Calculated properties

According to rev-vdW-DF2, AlBN2 (space group Cm) (-0.5% biaxial strain in the (010) plane) has a calculated band gap of 2.3 eV. At the r²SCAN level, Sr2AgAuO4 (space group C2/m, no. 12) ((100) in-plane biaxial strain of +1%, no out-of-plane cell relaxation) shows a lowest optical phonon at the zone centre (negative if imaginary) of 58.56 cm⁻¹. According to SCAN+rVV10, AlNbO4 (space group I-4m2) (started as I-4m2) has a volume of 11 Å³/atom. According to SevenNet-l3i5 (machine-learned potential), molybdenum tetraboride (space group P63/mmc, no. 194) has a volume of 8 Å³/atom. According to r2SCAN+D3(BJ), WMo3S8 (space group P-6m2) has a volume of 18 Å³/atom. According to SevenNet-0 (machine-learned potential), LaRhF6 (space group R-3, no. 148) has a lowest optical phonon at the zone centre (negative if imaginary) of 92.72 cm⁻¹. At the r²SCAN level, CuAl (space group P42/mmc, no. 131) shows a resistivity from phonons at 300 K (in the basal plane) of 8.032 μΩ cm, a resistivity from phonons at 300 K (along c) of 5.101 μΩ cm, an electron-phonon coupling constant λ of 0.265 and an electrons' mean free path at 300 K of 17.30 nm. As measured, CuAl (C2/m) has a resistivity of 8.7 μΩ cm (295 K). As measured, CuAl (body-centered orthorhombic) has a resistivity of 11.4 μΩ cm. According to HSE, Ba2Ni3 (space group P-3m1, no. 164) (remark: doubtful) has a density of states within about 0.2 eV of the Fermi level of 0.646 states/eV per atom. According to r²SCAN, GaAl3N3P (space group Cm, no. 8) ((010) plane strained biaxially by -1.5%) has a lattice constant a of 11.99 Å, a lattice constant b of 3.343 Å, a lattice constant c of 5.652 Å, a density of 3.685 g/cm³, a mean distance to the nearest neighbour of 1.950 Å and a shortest distance from P to its first shell of neighbours of 2.186 Å. According to CHGNet 0.3.0+D3(BJ) (machine-learned potential), cubic calcium metasilicate perovskite ((110) plane strained biaxially by +4.5%) (remark: without LO-TO splitting) has a highest zone-center phonon of 682 cm-1. According to SevenNet-l3i5 (machine-learned potential), NaLi2Sb (space group Fm-3m) has a volume of 20 Å³/atom. According to HSE, Be2Cd3S3Te2 (space group R3m, no. 160) has an electron effective mass of 0.20 m_e. According to HSE, CoNiAgIr (space group Pmm2, no. 25) has a density of states within about 0.2 eV of the Fermi level of 0.334 states/eV per atom, a spin polarisation near the Fermi level of -18.07 % and a largest spin moment on one atom of 2.354 μB. At the r²SCAN level, InAl4N5 (space group Imm2, no. 44) (remark: without LO-TO splitting) shows a highest zone-center phonon of 789 cm-1. According to MACE-MPA-0 (machine-learned potential), PtAu (space group Pmmn, no. 59) has an energy relative to the CuPt type structure of 15.32 meV/atom. According to HSE12s, potassium dithiomolybdate (space group C2/c, no. 15) has a calculated band gap of 3.1 eV. At the r²SCAN level, Ag2HgGeS2Te2 (space group C2) shows a lattice constant a of 13.40 Å, a lattice constant b of 5.975 Å, a lattice constant c of 5.966 Å, a density of 6.189 g/cm³, a mean distance to the nearest neighbour of 2.462 Å and a β of the conventional cell of 114.8 °. At the PET-OMat-S+D3(BJ) (machine-learned potential) level, CoAsS (space group Pca21) shows a formation energy of -0.6 eV/atom. According to GGA-PBEsol, Cu2Ga2STe3 (space group C2, no. 5) has a transverse speed of sound in a polycrystal of 2.225 km/s and an elastic Debye temperature of 255.2 K. According to GGA-PBEsol, Tl2SnPbTe3 (space group Cm, no. 8) has a volume of 33 Å³/atom. At the rigid-ion Morse (force field) level, Ba3Sc4O9 (space group R-3, no. 148) (remark: without LO-TO splitting) shows a highest zone-center phonon of 835 cm-1. According to HSE, TiPd (space group P4/nmm) has a mean Fermi velocity of 3.760 10⁵ m/s. At the r²SCAN level, KRbLi2Cd2O4 (space group Cm) shows a mean distance from Rb to its 9 nearest neighbours of 2.899 Å and a mean distance from K to its 9 nearest neighbours of 2.889 Å. At the GGA-PBEsol level, beta-beryllium oxide shows a formation energy of -2.8 eV/atom. Experimentally, BeO (P63mc) has a formation enthalpy of -143.1 kcal/mol (298 K). According to HSE, rock-salt InP (space group Fm-3m) (-2.25% uniaxial strain along [111]) has a lowest optical phonon at the zone centre (negative if imaginary) of 154.3 cm⁻¹. According to MACE-MPA-0 (machine-learned potential), TaRuN2 (space group Pmma, no. 51) has a bulk modulus of 306 GPa. According to GGA-PBEsol, MgZn5S4Se2 (space group P3m1) (+2% biaxial strain in the (0001) plane) has an energy relative to the unstrained cell of 6.778 meV/atom and a mean in-plane stress, positive in tension of 2.548 GPa. According to optB88-vdW, 3R-WSe2 (space group R3m) has a formation energy of -0.5 eV/atom. Measurements on WSe2 (P63/mmc) find a formation enthalpy of -190.2 kJ/mol, or -0.6571 eV/atom (298.15 K, third-law evaluation of vapour pressures at 1173-1423 K, uncertainty 10 kJ/mol, Knudsen effusion). According to PET-OMat-S (machine-learned potential), GeSi3 (space group P2/m, no. 10) has a volume of 21 Å³/atom. At the r²SCAN level, SrTaP2O8 (space group C2/m, no. 12) ((001) plane strained biaxially by -2%) shows a calculated band gap of 0.0 eV. At the GGA-PBEsol level, Sc2RuZn2 (space group I4/mmm, no. 139) shows a lowest optical phonon at the zone centre (negative if imaginary) of 111.5 cm⁻¹. According to PET-MAD-S 1.6 (machine-learned potential), Sn2TaNbO7 (space group Cm, no. 8) (+3% strain applied along the [001] axis) has a volume of 14 Å³/atom.